{"formula": "Pd4Au3Ag", "sg": "C2/m", "case": "-1.5% biaxial strain in the (100) plane", "xc": "MACE-MPA-0 (machine-learned potential)", "V/N [A^3/atom]": 16.4}
{"formula": "Ga2PAs", "sg": "P3m1", "xc": "r2SCAN+rVV10", "V/N [A^3/atom]": 21.3}
{"formula": "BN", "sg": "#187", "case": "(0001) biaxial strain, ε = +3%", "xc": "rev-vdW-DF2", "V/N [A^3/atom]": 9.4, "measured": "unstrained BN (F-43m): volume = 5.91 Å³/atom (diffraction)"}
{"formula": "EuLiAs", "sg": "#62", "xc": "PBE+U", "V/N [A^3/atom]": 22.9}
{"formula": "PtRuWTi", "sg": "#99", "xc": "PBEsol", "V/N [A^3/atom]": 15.1}
{"formula": "VTaTiSi6", "sg": "#3", "case": "(100) biaxial strain, ε = +1%", "xc": "r2SCAN", "V/N [A^3/atom]": 13.9}
{"formula": "ordered In2S1.5Se1.5", "sg": "#155", "case": "(10-10) biaxial strain, ε = -2.4%", "xc": "PBE", "V/N [A^3/atom]": 24.3}
{"formula": "tetragonal ZrOS", "case": "(110) biaxial strain, ε = -2.4%", "xc": "PBEsol", "V/N [A^3/atom]": 13.0, "measured": "unstrained ZrOS (P213): volume = 15.40 Å³/atom (diffraction)"}
{"formula": "Sn2SbAuSe5", "sg": "P3m1", "xc": "PET-OMAD-S (machine-learned potential)", "V/N [A^3/atom]": 24.0}
{"formula": "ordered Ba0.5Ca0.5TiO3", "sg": "#123", "case": "(001) biaxial strain, ε = +1.5%", "xc": "PBEsol", "V/N [A^3/atom]": 12.3}
{"formula": "Cs2Sn2Cl3Br3", "sg": "Cm", "xc": "r2SCAN", "V/N [A^3/atom]": 37.5}
{"formula": "AlPtW6", "sg": "#200", "xc": "PET-OMat-S (machine-learned potential)", "V/N [A^3/atom]": 15.9}
{"formula": "ordered Sr0.5Ca0.5Hf0.5Zr0.5O3", "sg": "#216", "xc": "MACE-MPA-0 (machine-learned potential)", "V/N [A^3/atom]": 14.3}
{"formula": "ordered BaZr0.5Ti0.5O3", "sg": "#225", "case": "relaxed from Fm-3m", "xc": "PBEsol", "V/N [A^3/atom]": 13.6}
{"formula": "TiN", "xc": "PBE", "V/N [A^3/atom]": 9.6, "measured": "volume = 9.49 Å³/atom (diffraction)"}
{"formula": "Sb2Te3", "sg": "#166", "case": "4.5 GPa", "xc": "SevenNet-0+D3(BJ) (machine-learned potential)", "V/N [A^3/atom]": 29.0, "measured": "Sb2Te3 (R-3m) at ambient pressure: volume = 31.24 Å³/atom (diffraction)"}